DFT results

alpha-BaZn2As2 (space group Pnma, orthorhombic), on the r2SCAN structure | G₀W₀@HSE06 | calculated bandgap energy 1.1 eV; vs lab value: BaZn2As2 (tetragonal ThCr2Si2-type (beta), I4/mmm): band gap = 0.23 eV (ceramic, four-probe dc conductivity)
tin hypothiodiphosphate (space group Pc, monoclinic), on the r2SCAN structure | G₀W₀@r2SCAN | calculated bandgap energy 3.3 eV
CsBiGeS4 (space group P21/c), on the r2SCAN+rVV10 structure | G₀W₀@r2SCAN, plus r2SCAN's shift by spin-orbit coupling | calculated bandgap energy 2.7 eV; vs lab value: CsBiGeS4 (monoclinic): band gap = 2.28 eV
chalcopyrite silver gallium diselenide, on the r2SCAN structure | PBE0 | calculated bandgap energy 2.0 eV; vs lab value: band gap = 1.83 eV